First-principles data

Calculations on hcp technetium with DFT-PBEsol yield a mean atomic volume of 14.0 A^3/atom. In the lab, it shows a volume of 14.30 Å³/atom (diffraction).
With DFT-PBEsol, we obtain for Ruddlesden-Popper barium orthostannate [I4/mmm, No. 139] (remark: without LO-TO splitting) a maximum zone-center phonon frequency (no LO-TO splitting) of 605 cm-1.
With AM05, we obtain for ordered Ge0.25Si0.75 [P3m1, No. 156] ((0001) in-plane biaxial strain of -0.8%) (remark: doubtful) a m_e* of 0.28 mₑ.
Calculations on LuHf2B6 [R-3m] with DFT-PBE yield a density of electronic states g(E) within roughly 0.4 eV on either side of the Fermi level of 0.160 states/eV per atom.
With MACE-MPA-0 (machine-learned potential), we obtain for cadmium telluride ((001) in-plane biaxial strain of +2.4%) a mean atomic volume of 37.3 A^3/atom. When unstrained CdTe (F-43m) is measured, the volume is 34.01 Å³/atom (diffraction).
With PET-MAD-S 1.6+D3(BJ) (machine-learned potential), we obtain for NaLi2Sb [Fm-3m, No. 225] a Tr(κ_L)/3 at 300 K of 6.274 W/mK and a directionally averaged lattice thermal conductivity at 300 K without isotope scattering of 6.628 W/mK.
Calculations on CdZn2Se2Te [P3m1, No. 156] with PBE+D3(BJ) yield a direction-averaged hole mass m_h (harmonic mean) of 0.189 mₑ.
Calculations on α-quartz silica (uniaxially strained by +3.6% along [0001]) with PET-MAD-S 1.6 (machine-learned potential) yield a strain energy E_s of 5.100 meV/atom and a uniaxial stress (+ tensile, − compressive) of 3.561 GPa.
Calculations on cubic Laves phase ZrMo2 (at 2.5 GPa) with DFT (r2SCAN) yield an electrical resistivity at 300 K of 12.7 μΩ cm.
Calculations on Nb2Si [P-3m1, No. 164] with DFT-PBEsol yield a density of electronic states g(E) within roughly 0.2 eV on either side of the Fermi level of 0.524 states/eV per atom, a ⟨v_F⟩ of 5.721 10⁵ m/s, a shear modulus (VRH average) of 43.25 GPa, a Young's modulus (Voigt–Reuss–Hill average) of 119.1 GPa, a C11 of 214.7 GPa and a C12 of 110.6 GPa.
Calculations on L12 Pd3Au with DFT-PBEsol yield a mass density of 14.12 g/cm3, a mean nearest-neighbour distance of 2.779 Å, a cell parameter a of 3.930 Å, an average bond length from Pd to its 12 closest atoms of 2.779 Å and an average bond length from Au to its 12 closest atoms of 2.779 Å.
With DFT (r2SCAN), we obtain for L12 ScAl3 [Pm-3m] a mean atomic volume of 17.0 A^3/atom.
With GFN1-xTB (tight binding), we obtain for 3C-silicon carbide [F-43m, No. 216] ((110) in-plane biaxial strain of +1.5%) a m_e* of 0.44 mₑ. When unstrained SiC (zincblende, F-43m) is measured, the electron mass is 0.31 m_e.
With DFT (LDA), we obtain for hexagonal graphite (carbon) (uniaxially strained by -1.5% along [11-20]) a mean atomic volume of 8.5 A^3/atom. Experiment gives unstrained C (P63/mmc) a volume of 8.82 Å³/atom (diffraction).
With HSE06@PBE, we obtain for barium nitride hydride [R-3m, No. 166] ((0001) biaxial strain, ε_∥ = +1%, ε_⊥ = 0) a theoretical min. direct gap of 2.353 eV.
Calculations on copper with DFT-PBE yield a density of electronic states g(E) within roughly 0.2 eV on either side of the Fermi level of 0.304 states/eV per atom, a ⟨v_F⟩ of 10.91 10⁵ m/s, a Drude ħω_p (rms average over x, y and z) of 8.935 eV and a ρ × λ (directional average) of 6.769 10⁻¹⁶ Ω m². As measured, it has a plasma energy of 9.3 eV (bulk).